Q: What does DFT-HSE06 give for KGdIr2Se6 [P4/mmm]?
A: The calculated band gap is 0.00 eV.

Task: estimate the LDA (VWN) result for ordered In0.5Ga0.5Se [R3m] (remark: doubtful: the gap is so narrow that the bands may be crossed or inverted).
Answer: calculated band gap 0.13 eV

Q: What does r2SCAN+rVV10 give for ordered SnS0.5Se0.5 [Amm2]?
A: The calculated band gap is 0.45 eV.

Q: What does DFT (LDA) give for SnSSe [P-3m1]?
A: The calculated band gap is 0.57 eV.
Experiment gives SnSSe (alloy, P-3m1) a band gap of 1.59 eV (nanostructure, diffuse reflectance).

Task: estimate the DFT-r2SCAN result for zinc-blende GaP [F-43m].
Answer: calculated band gap 1.84 eV
Experiment gives it a band gap of 2.35 eV.

Task: estimate the DFT-PBE result for Cd2STe [P-4m2] (+1% biaxial strain in the (110) plane).
Answer: calculated band gap 0.39 eV

Task: estimate the LAK result for MoS2 (moly disulfide) [P-3m1] (on the lattice of MoSe2).
Answer: calculated band gap 0.00 eV

Task: estimate the DFT-PBE result for NaHgP [P63mc] (on the lattice of NaSnP).
Answer: calculated band gap 0.00 eV

Q: What does GFN1-xTB (tight binding) give for NbW3Se8 [Imm2] (+2% biaxial strain in the (010) plane, other dimensions held)?
A: The calculated band gap is 0.00 eV.

Task: estimate the GW (G₀W₀@PBE) result for ordered Sc0.25Al0.75N [P3m1].
Answer: calculated band gap 4.45 eV

Task: estimate the DFT-r2SCAN result for Ba2TiTaO6 [P4/mmm] (-0.75% biaxial strain in the (001) plane).
Answer: calculated band gap 0.00 eV

Q: What does PBE0 give for Ge3N4 (trigermanium tetranitride) [I-43d]?
A: The calculated band gap is 4.18 eV.

Q: What does DFT (LDA) give for LaYAl2O6 [I-42m] (-1.2% uniaxial strain along [100])?
A: The calculated band gap is 3.50 eV.

Q: What does DFT-r2SCAN give for VW [R-3m]?
A: The calculated band gap is 0.00 eV.

Q: What does PW91 give for Ba2CuSe3 [P-6]?
A: The calculated band gap is 0.00 eV.

Q: What does HSE06@PBE give for SnSi2O6 [C222]?
A: The calculated band gap is 5.00 eV.

Q: What does DFT-PBEsol give for Mo3Re7 [P3m1]?
A: The calculated band gap is 0.00 eV.

Q: What does PBEsol0 give for stannite copper zinc silicon selenide?
A: The calculated band gap is 2.30 eV.
In experiments on Cu2ZnSiSe4 (orthorhombic, wurtzite-derived, Pmn21), the band gap is 2.2 eV.

Task: estimate the HSE06@PBE result for SrAu2O4 [I41/a].
Answer: calculated band gap 3.23 eV

Task: estimate the DFT-PBE result for BaPCl [Cc] (-3% biaxial strain in the (001) plane, other dimensions held).
Answer: calculated band gap 0.67 eV

Task: estimate the PBE0 result for Pb2TiSnO6 [Amm2].
Answer: calculated band gap 3.94 eV

Task: estimate the GW (G₀W₀@PBE) result for half-Heusler TiPtSn (+3% biaxial strain in the (001) plane, other dimensions held).
Answer: calculated band gap 0.88 eV

Q: What does HSE06@PBE give for Rb2SnF6 (rubidium hexafluorostannate(IV)) [P-3] (+1.8% shear strain between [0001] and [1-100])?
A: The calculated band gap is 7.47 eV.

Task: estimate the PBE+D3(BJ) result for Mo3VS8 [P-6m2] (-4.5% biaxial strain in the (0001) plane, other dimensions held).
Answer: calculated band gap 0.00 eV

Task: estimate the r2SCAN+rVV10 result for ordered WSe0.25Te1.75 [P3m1] (+2% biaxial strain in the (0001) plane, other dimensions held).
Answer: calculated band gap 0.39 eV

Task: estimate the DFT-PBEsol result for BaSnO3 (barium metastannate) [Imma] (-0.8% uniaxial strain along [001]).
Answer: calculated band gap 0.84 eV
When unstrained BaSnO3 (cubic perovskite, Pm-3m) is measured, the band gap is 2.99 eV (single crystal, 297 K, indirect, optical transmission).

Task: estimate the PBE0 result for hexagonal cadmium(II) telluride (-1% biaxial strain in the (11-20) plane).
Answer: calculated band gap 2.17 eV
Measurements on CdTe (P63mc) find a band gap of 1.47 eV (film, UV-Vis absorption).

Task: estimate the HSE06@PBE result for Na2SnTeO6 [R-3].
Answer: calculated band gap 2.54 eV

Task: estimate the DFT (LDA) result for Pt3Ni2Ge2Si3 [Cmmm] (at 4 GPa).
Answer: calculated band gap 0.00 eV

Q: What does PBE0 give for BaCd2P2 [P-3m1] (+1% biaxial strain in the (11-20) plane)?
A: The calculated band gap is 1.81 eV.
When unstrained BaCd2P2 (P-3m1) is measured, the band gap is 1.46 eV (powder, photoluminescence).

Task: estimate the PBE0@PBE result for Pb2TeO5 [C2/m].
Answer: calculated band gap 3.44 eV

Task: estimate the DFT-r2SCAN result for rocksalt zirconium(III) nitride (-1% biaxial strain in the (001) plane).
Answer: calculated band gap 0.00 eV
As measured, unstrained ZrN (NaCl type, Fm-3m) has a band gap of 0 eV (a metal, no gap).